FeSn (P6/mmm): theory against experiment

Volume
- calculated, DFT-PBEsol: 17.12 Å³/atom
- calculated, MACE-MPA-0 (machine-learned potential): 17.86 Å³/atom
- calculated, DFT (LDA): 16.44 Å³/atom
- experiment: 18.15 Å³/atom (diffraction)